First-principles data

PBEsol run on VSr2GeO6 [Fm-3m, No. 225], [001]–[110] shear strain: +2.25% finished: magnetic moment = 0.10 Bohr magnetons per atom
PET-OMat-S (machine-learned potential) run on Pd3Ni4 [I4/mmm, No. 139] finished: incompressibility = 182 GPa
PBEsol run on InAl5As4Bi2 [P3m1, No. 156] finished: formation energy from the elements = -0.16 eV atom⁻¹
TM run on PdCr3 [Pm-3n, No. 223] finished: density of states within about 0.2 eV of the Fermi energy = 1.441 states/eV per atom
BLYP run on CuBiBaS2Se [Cmcm, No. 63] finished: calculated energy gap = 1.24 eV
PBEsol run on LaYAl2O6 [Imm2] finished: conduction-band effective mass = 0.78 m₀
rMS-RPBEl run on Al5In2P6As [R3m, No. 160] finished: conduction-band effective mass = 0.35 m₀
LDA run on tetragonal PdF2 (remark: doubtful: a missing or small moment may come from starting with too little spin, or none) finished: density of states within about 0.2 eV of the Fermi energy = 0.754 states/eV per atom
PBEsol run on Sn2PbCaO6 [Pmm2, No. 25], under an applied pressure of 3 GPa finished: calculated energy gap = 1.71 eV
BEEF-vdW run on Ga2SeTe2 [R3m], on the lattice of Sb2SeTe2 (remark: doubtful: a control may not isolate what it is meant to, or may not be quite as described) finished: density of states within about 0.2 eV of the Fermi energy = 0.399 states/eV per atom
r2SCAN run on Mn5B2Ga [I4/mcm, No. 140], same cell size and shape as Mn5B2Si finished: density of states within about 0.4 eV of the Fermi energy = 0.490 states/eV per atom, electron spin polarization in an energy window around EF = 25.20 %, maximum site-projected spin moment = 2.308 Bohr magnetons
PBEsol run on modified spinel Mg2SiO4 finished: calculated energy gap = 4.59 eV [experimental value: Mg2SiO4 (forsterite, Pnma): optical gap = 7.5 eV (single crystal, onset of absorption, possibly excitonic, band gap may be higher, optical transmission)]
GAM run on Ca6SbP5 [P31m, No. 157] finished: calculated Eg (direct) = 1.154 eV
HSE06 run on InCd2NaS4 [I-42m, No. 121], same cell size and shape as AgCd2InS4 finished: calculated Eg (direct) = 2.720 eV
r2SCAN run on ZrPbF6 [Cmme, No. 67] finished: V/N = 14.1 Å^3/atom
LAK run on Zr2OF5 [I4/mmm, No. 139] finished: density of states within about 0.2 eV of the Fermi energy = 0.478 states/eV per atom
r2SCAN run on Ca2RhZnO6 [C2/m], at 2.5 GPa finished: magnetic moment = 0.30 Bohr magnetons per atom
PBEsol run on Ru4WTa5 [P4/mmm, No. 123] finished: V/N = 15.7 Å^3/atom
PBEsol run on Al2PSb [P3m1, No. 156], same cell size and shape as Ga2PSb finished: incompressibility = 70 GPa
r2SCAN run on Sn4InCu2Au [P-3m1, No. 164] finished: lattice parameter a = 4.350 angstrom, lattice parameter c = 10.77 angstrom, ρ = 8.603 g/cm3, mean nearest-neighbor separation = 2.707 angstrom
PBEsol run on V5Nb [P-3m1, No. 164], uniaxially strained by -1% along [0001] finished: V/N = 13.7 Å^3/atom
r2SCAN+rVV10 run on C8H7BrO2Ru [P-1, No. 2] finished: V/N = 11.6 Å^3/atom [experimental value: volume = 12.71 Å³/atom (298 K, diffraction)]
GLLB-SC run on 2H-AlAgO2, [0001]–[11-20] shear strain: +4.5% finished: conduction-band effective mass = 0.53 m₀
r2SCAN run on Y2Ni2CGe2 [C2/m] finished: lattice parameter a = 10.72 angstrom, unit cell dimension b = 3.943 angstrom, lattice parameter c = 6.811 angstrom, ρ = 6.619 g/cm3, mean nearest-neighbor separation = 2.175 angstrom, conventional-cell β = 128.0 °
DD-RSH-CAM run on CdNa4As2 [R-3m, No. 166], (0001) plane strained biaxially by +2.4%, remaining dimensions unchanged finished: calculated energy gap = 1.31 eV
SevenNet-0 (machine-learned potential) run on AgGaSO [P1], P1 order with 60% unlike pairs finished: G_VRH = 15.39 GPa, polycrystalline Young's modulus (Hill) = 42.13 GPa, highest Γ-point phonon frequency of the simulation cell = 651.1 cm^-1, Poisson's ratio νH in the Hill approximation = 0.369, speed of sound (longitudinal, polycrystalline) = 3.739 km s⁻¹, polycrystalline shear wave velocity = 1.705 km s⁻¹
HSE12 run on Al3Ga5Se5S3 [P3m1, No. 156] finished: calculated Eg (direct) = 2.624 eV
PET-MAD-S 1.6 (machine-learned potential) run on BiNaKRb [P63mc, No. 186] (remark: without LO-TO splitting) finished: ω_max(Γ) = 140 cm^-1
r2SCAN run on BiSeO [I4/mmm] finished: hole eff. mass (directional harmonic avg.) = 0.628 m₀
PBEsol run on Sc2S3 [Fddd, No. 70] (remark: doubtful) finished: conduction-band effective mass = 0.41 m₀
PBEsol+D3(BJ) run on C12H6Te6 [C2/c, No. 15] finished: conduction-band effective mass = 1.34 m₀
HSEsol run on K6SrF8 [R-3, No. 148] finished: calculated energy gap = 7.41 eV